First-principles data

According to DFT-LDA, PdB (Pnma) (on the lattice of CoB) has a density of states within about 0.2 eV of the Fermi level of 0.217 states/eV per atom.

According to DFT (PBEsol), SrAg2Ge2 (I4/mmm) has a density of states within about 0.2 eV of the Fermi level of 0.301 states/eV per atom, a shear modulus (Hill average) of 36.69 GPa, a Young's modulus (Hill average) of 94.25 GPa, an elastic constant C11 of 127.9 GPa, an elastic constant C12 of 24.22 GPa and an elastic constant C13 of 58.04 GPa.

According to DFT (PBE), AgIn (P-6m2, hexagonal) has a density of states within about 0.2 eV of the Fermi level of 0.267 states/eV per atom, a mean Fermi velocity of 11.69 10⁵ m/s, a Drude plasma energy (mean over directions) of 7.505 eV, a Drude plasma energy (in the basal plane) of 7.552 eV, a Drude plasma energy (along c) of 7.411 eV and a resistivity times mean free path, ρλ (mean over directions) of 11.30 10⁻¹⁶ Ω m².

According to DFT (PBE), rock-salt ScAs (Fm-3m) has a density of states within about 0.2 eV of the Fermi level of 0.136 states/eV per atom, a Drude plasma energy (mean over directions) of 2.886 eV and a resistivity times mean free path, ρλ (mean over directions) of 41.94 10⁻¹⁶ Ω m².

According to PBE+SOC, CsCl-type LiAg has a density of states within about 0.2 eV of the Fermi level of 0.291 states/eV per atom.

According to RPBE+SOC, MgAl (Fd-3m, cubic) has a density of states within about 0.2 eV of the Fermi level of 0.424 states/eV per atom and a mean Fermi velocity of 9.827 10⁵ m/s.

According to DFT (PBEsol), beta-Sn (external pressure of 4.5 GPa) has a density of states within about 0.2 eV of the Fermi level of 0.432 states/eV per atom and a mean Fermi velocity of 13.47 10⁵ m/s.

At the DFT-LDA level, Ga2PAs (R-3m) (on the lattice of Al2PAs) shows a density of states within about 0.2 eV of the Fermi level of 0.453 states/eV per atom and a mean Fermi velocity of 8.516 10⁵ m/s.

According to WC, purple plague (AuAl2) (Fm-3m, cubic) ((001) in-plane biaxial strain of +1%) has a density of states within about 0.2 eV of the Fermi level of 0.304 states/eV per atom and a mean Fermi velocity of 10.76 10⁵ m/s.

According to PW91, TaSb2 (I4/mcm, tetragonal) has a density of states within about 0.2 eV of the Fermi level of 0.605 states/eV per atom.

According to DFT (PBEsol), WMoN (R3m) (on the lattice of TaMoN) has a density of states within about 0.2 eV of the Fermi level of 0.582 states/eV per atom, a mean Fermi velocity of 3.914 10⁵ m/s, a Drude plasma energy (mean over directions) of 4.521 eV, a Drude plasma energy (in the basal plane) of 4.841 eV, a Drude plasma energy (along c) of 3.801 eV and a resistivity times mean free path, ρλ (mean over directions) of 10.58 10⁻¹⁶ Ω m².

At the rSCAN level, LaAl2Ge2 (P-3m1, trigonal) shows a density of states within about 0.2 eV of the Fermi level of 0.349 states/eV per atom.

According to DFT (PBEsol), LiNi2Si (Fm-3m, cubic) has a density of states within about 0.2 eV of the Fermi level of 0.575 states/eV per atom, a mean Fermi velocity of 5.181 10⁵ m/s, a shear modulus (Hill average) of 68.73 GPa, a Young's modulus (Hill average) of 181.2 GPa, an elastic constant C11 of 201.9 GPa and an elastic constant C12 of 148.0 GPa.

As measured, Li (Im-3m) has a plasma energy of 6.4 eV (Drude fit to optical data). According to r2SCAN meta-GGA, Li (Fm-3m) has a density of states within about 0.2 eV of the Fermi level of 0.457 states/eV per atom, a mean Fermi velocity of 8.804 10⁵ m/s, a Drude plasma energy (mean over directions) of 6.902 eV and a resistivity times mean free path, ρλ (mean over directions) of 9.593 10⁻¹⁶ Ω m².

According to r2SCAN+rVV10, In3N2As (P3m1, trigonal) has a density of states within about 0.2 eV of the Fermi level of 0.145 states/eV per atom, a Drude plasma energy (mean over directions) of 2.308 eV, a Drude plasma energy (in the basal plane) of 2.650 eV, a Drude plasma energy (along c) of 1.389 eV, a resistivity times mean free path, ρλ (mean over directions) of 53.44 10⁻¹⁶ Ω m² and a resistivity times mean free path, ρλ (in the basal plane) of 40.95 10⁻¹⁶ Ω m².

At the WC level, HfNi2Si2 (I4/mmm, tetragonal) shows a density of states within about 0.2 eV of the Fermi level of 0.526 states/eV per atom.